Computed values

[r²SCAN] Hf4BN2 (C2/m): shear modulus = 124 GPa, Young's modulus = 305 GPa
[r²SCAN] LiNi4Zn8 (I4/mmm): shear modulus = 52 GPa, Young's modulus = 134 GPa
[r²SCAN] Hg1 Lu1 Pb1 (No. 65): shear modulus = 20 GPa, Young's modulus = 54 GPa
[r²SCAN] Cu1 Ir2 (No. 164): shear modulus = 146 GPa, Young's modulus = 375 GPa
[r²SCAN] Ruddlesden-Popper BaLa2Fe2O7: shear modulus = 77 GPa, Young's modulus = 199 GPa
[r²SCAN] As1 Na1 Te2 Zr2 (No. 166): shear modulus = 33 GPa, Young's modulus = 83 GPa
[r2SCAN+U] B2 Co1 O6 Sr2 (No. 12): shear modulus = 49 GPa, Young's modulus = 129 GPa
[r²SCAN] Cl4 H2 Sr1 (No. 43): shear modulus = 10 GPa, Young's modulus = 25 GPa
[r2SCAN+rVV10] S3 Sb3 Se1 (No. 2): shear modulus = 10 GPa, Young's modulus = 24 GPa
[r2SCAN+rVV10] TlScS2 (P63/mmc): shear modulus = 33 GPa, Young's modulus = 84 GPa
[r²SCAN] Ba3Tm4O9 (R3): shear modulus = 57 GPa, Young's modulus = 148 GPa
[r²SCAN] Sr2YNbO6 (P21/c): shear modulus = 78 GPa, Young's modulus = 198 GPa
[r²SCAN] Mg1 Zn2 (No. 141): shear modulus = 25 GPa, Young's modulus = 67 GPa; vs experiment: Mg1 Zn2 (P63/mmc): shear modulus = 32.6 GPa (single crystal, Hill average of measured single-crystal elastic constants); Mg1 Zn2 (hexagonal Laves, P63/mmc): Young's modulus = 68.65 GPa (polycrystal)
[r²SCAN] ilmenite-type lithium metaarsenate (No. 148): shear modulus = 53 GPa, Young's modulus = 137 GPa
[r²SCAN] Ca2MnTiO6 (P21/c): shear modulus = 115 GPa, Young's modulus = 288 GPa
[r2SCAN+U] Ag2 Cr1 O2 (No. 164): shear modulus = 42 GPa, Young's modulus = 114 GPa
[r2SCAN+rVV10] Ca2YSe3 (P-3m1): shear modulus = 42 GPa, Young's modulus = 103 GPa
[r²SCAN] Mn1 Pd6 Ta1 (No. 123): shear modulus = 86 GPa, Young's modulus = 223 GPa
[r2SCAN+U] double perovskite Lu2NiMnO6: shear modulus = 96 GPa, Young's modulus = 248 GPa
[r²SCAN] Ho2 Ru1 Zn3 (No. 166): shear modulus = 51 GPa, Young's modulus = 131 GPa
[r2SCAN+rVV10] Cu1 Hg2 In1 Se4 (No. 121): shear modulus = 17 GPa, Young's modulus = 46 GPa
[r²SCAN] Ni1 Sb1 Zr1 (No. 62): shear modulus = 59 GPa, Young's modulus = 156 GPa
[r²SCAN] Ac1 Ga1 O3 (No. 221): shear modulus = 113 GPa, Young's modulus = 283 GPa
[r²SCAN] cubic BaMoO3: shear modulus = 96 GPa, Young's modulus = 245 GPa; vs experiment: shear modulus = 94 GPa (cubic perovskite)